Calculations on a 2D form of trigonal MoSeTe (space group P3m1, #156) (layer count 2) with rev-vdW-DF2 yield a calculated smallest direct gap of 1.298 eV.

Calculations on monoclinic AlGa₃P₄ (space group Cm, #8) with r2SCAN meta-GGA yield a calculated band gap of 1.92 eV.

Calculations on tetragonal HfO₈Zr₃ (space group I-42m, #121) with HSE06@PBE yield a calculated widest gap near the Fermi level of 6.164 eV and a calculated gap between filled and empty levels of 6.164 eV.

Calculations on Sb replacing W in trigonal Se₃TaTeW (space group P3m1, #156) (substitution level 1/4) with DFT-LDA (remark: doubtful: it includes the strain energy of another functional's geometry) yield a substitution energy of 3.19 eV.

Calculations on La2AlPt3 (space group R-3m) with DFT (PBE) (remark: doubtful: it includes the strain energy of another functional's geometry) yield an energy of mixing from LaAl2 and LaPt2 in the Fd-3m structure of -124.8 meV/atom.

With DFT (PBEsol), we obtain for the (100) surface of RuAsN (space group Pmn21) (4.2 Å film) a work function of 4.62 eV.

Calculations on hexagonal N₆NbTa₂V₃ (space group P-6, #174) with PET-OMat-S (machine-learned potential) yield an elastic constant C44 of 170.6 GPa, a highest zone-centre vibration of the computed cell of 705.6 cm⁻¹ and an energy of mixing from TaVN2 and NbVN2 in the P-6 structure of 3.480 meV/atom.

Calculations on the (100) surface of GeSi4 (space group C2/m) (11.3 Å film, hydrogen-capped) with DFT (PBEsol) yield an ionization energy of 4.75 eV.

With rVV10, we obtain for monoclinic Ge₄S₂SeTe (space group Pm, #6) a lattice constant a of 4.608 Å, a lattice constant b of 3.914 Å, a lattice constant c of 11.10 Å, a density of 4.654 g/cm³, a mean distance to the nearest neighbour of 2.557 Å and a β of the conventional cell of 90.13 °.

With PBE+D3(BJ), we obtain for a neutral Te-on-S antisite (site 1 of 3) in WMoS3Te (space group P3m1) (24-atom cell) a mean outward shift of the defect site's first shell of neighbours of 0.068 Å and a largest shift of a host atom of 0.075 Å.

With DFT (PBEsol), we obtain for a 2D form of BiSb₃Se₅Te a formation energy of -0.22 eV per atom.

With DFT-LDA, we obtain for a neutral O monovacancy (site 1 of 5) in monoclinic Mn₂MoO₇Sn (space group Cm, #8) (supercell of 33 atoms) a mean outward shift of the defect site's first shell of neighbours of -0.183 Å and a largest shift of a host atom of 0.735 Å.

With PBE+D3(BJ), we obtain for a 2D form of 1T-CNb₂S₂ (layer count 3) a work function of 5.55 eV.

With r2SCAN meta-GGA, we obtain for La replacing Hf in trigonal B₂Hf (space group P-3m1, #164) (substitution level 1/18) a lattice constant a of 3.152 Å, a lattice constant c of 3.533 Å, a mean distance from the doped site to its 12 nearest neighbours of 2.615 Å and a change in volume per atom of 2.543 %.

Calculations on antifluorite Li₂O with PET-OMat-S+D3(BJ) (machine-learned potential) yield a volume of 7.7 Å³ per atom. Measurements on it find a volume of 8.26 Å³/atom (diffraction).

Calculations on a (001)-cut slab of LiZn (thickness ≈ 7 Å) with WC (remark: doubtful) yield a density of states within about 0.2 eV of the Fermi level of 0.484 states/eV per atom.

With r2SCAN meta-GGA, we obtain for orthorhombic SiSn (space group Imm2, #44) a density of 4.256 g/cm³, a mean distance to the nearest neighbour of 2.484 Å, a lattice constant a of 4.251 Å, a lattice constant b of 7.358 Å, a lattice constant c of 7.325 Å and a mean distance from Si to its 4 nearest neighbours of 2.549 Å.

Calculations on monoclinic BaF₈Sr₃ (space group C2/m, #12) with DFT (PBEsol) yield a lattice constant a of 13.75 Å, a lattice constant b of 4.145 Å, a lattice constant c of 7.197 Å and a β of the conventional cell of 99.85 °.

Calculations on O replacing N (site 5 of 5) in trigonal Al₂Ga₄N₅P (space group P3m1, #156) (O doping level: 20%) with DFT-LDA yield a density of states within about 0.4 eV of the Fermi level of 0.172 states/eV per atom.

Calculations on the (010) face of monoclinic MgO₄Zn₃ (space group Cm, #8) (8.1 Å slab) with vdW-DF-cx yield an electron affinity of 4.01 eV.

Calculations on a neutral Fe vacancy in CoFe (space group Pm-3m) (32-atom cell) with DFT (PBEsol) (remark: doubtful) yield a density of states within about 0.4 eV of the Fermi level of 0.655 states/eV per atom and a spin polarisation near the Fermi level of -46.49 %.

With DFT (PBE), we obtain for a neutral In monovacancy in cubic AsIn (space group F-43m, #216) (supercell of 32 atoms) (remark: doubtful: the moment doesn't fit the electron count, so bands are partly filled on this k-mesh) a net spin moment of the cell of 1.69 μB and a largest spin moment on one atom of 0.117 μB.

With DFT (PBEsol), we obtain for the (001) surface of MoFe2B4 (space group Immm) (12.5 Å film) a work function of 4.69 eV.

With AM05, we obtain for In4GaPAs4 (space group I-4m2) a formation energy of -0.24 eV per atom.

Calculations on the (101) face of L10 FeNi (space group P4/mmm, #123) (10.1 Å slab) with DFT (PBE) yield a work function of 4.94 eV.

Calculations on a neutral N monovacancy (site 5 of 6) in trigonal Hf₂N₆Nb₃Ti (space group P3m1, #156) (supercell of 48 atoms) with DFT (PBE) yield a density of states within about 0.4 eV of the Fermi level of 0.345 states/eV per atom.

With DFT (PBE), we obtain for the (010) face of rhombohedral Cd₅SeTe₄ (space group R3m, #160) (4.6 Å slab) an ionization energy of 5.48 eV.

Calculations on a 2D form of rhombohedral S₃Sb₂ (space group R-3m, #166) (1 layer thick) with SevenNet-l3i5+D3(BJ) (machine-learned potential) yield a cleavage energy of 0.43 J/m².

With DFT (PBE), we obtain for orthorhombic B₃N₂P (space group Cmc2₁, #36) a volume of 7.7 Å³ per atom.

Calculations on Pb substituting for Sc in YScGaN3 (space group P3m1) (1 in 4) with r²SCAN+rVV10 yield a substitution energy of 7.36 eV.

Calculations on a neutral Ga monovacancy in rhombohedral AlGaIn₂O₆ (space group R3, #146) (vs. pure elements, 40 atoms/cell) with MACE-MPA-0 (machine-learned potential) yield a formation energy of 7.45 eV.

Calculations on a (001)-cut slab of CoPd (around 9 Å thick, {311} surface in the parent cubic setting, substitutional Pt on the outermost Pd sites) with DFT (PBE) yield a magnetic moment of 1.16 μB per atom.